Computed values

[DFT-PBE] NbN (space group Fm-3m): V/N = 10.8 Å³/atom [experimental value: volume 10.57 Å³/atom (diffraction)]
[DFT-PBE] Zr3GeO8 (space group Immm), +2% uniaxial strain along [010]: V/N = 12.5 Å³/atom [experimental value: unstrained Zr3GeO8 (I-42m): volume 10.91 Å³/atom (diffraction)]